Computed values

Pb5SnC4Ge2 (space group #1) / HSE06 / calculated band gap: 0.0 eV
Ti-Ru-Al-Sn compound Ti3RuAl3Sn2 (space group #189) / r²SCAN / mean density of states in a window of roughly ±0.2 eV centred on E_F: 0.662 states/eV per atom
ytterbium ruthenium phosphide (YbRu2P2) (space group #139) / PBEsol / ΔH_f: -1.0 eV atom⁻¹
BaMgAg2Al (space group Imm2) / r²SCAN (remark: doubtful: it relaxed to a cell whose proportions differ from the given one's by over 8%) / volume per atom: 25 Å^3/atom
CdAg2GeSeTe3 (space group #8) / r²SCAN / ΔH_f: -0.2 eV atom⁻¹
La-Pt-Ag compound LaPt2Ag3 (space group #191) / BLYP / mean density of states in a window of roughly ±0.2 eV centred on E_F: 0.293 states/eV per atom
calcium beryllium nitride (Ca2BeN2) (space group #139) / HSE06 / calculated lowest direct band-gap energy E_dir: 2.099 eV
Ru-Cu-Al compound RuCuAl2 (space group #160) / optB86b-vdW / volume per atom: 14 Å^3/atom
Mg-Pt-Pd compound MgPtPd2 (space group #123), (001) biaxial strain, ε_∥ = +2%, ε_⊥ = 0 / r²SCAN / mean density of states in a window of roughly ±0.2 eV centred on E_F: 0.931 states/eV per atom / avg. Fermi velocity v_F: 3.774 10⁵ m/s / strain energy per atom: 11.60 meV/atom / average in-plane stress (σ_xx + σ_yy)/2 (tensile > 0): 5.886 GPa
SrLa2TiO6 (space group R-3) / PBEsol / bulk modulus B: 104 GPa
GaAlIn4P2As4 (space group #8), (001)-plane biaxial strain: -1.5% / PBEsol / calculated band gap: 0.2 eV
gallium sulfide (GaS) (space group #166), uniaxial strain ε = -2% along [11-20] / r2SCAN+rVV10 / calculated lowest direct band-gap energy E_dir: 2.249 eV; vs expt.: GaS (3-layer polytype, R-3m): band gap 2.55 eV (film, room-temperature photoluminescence)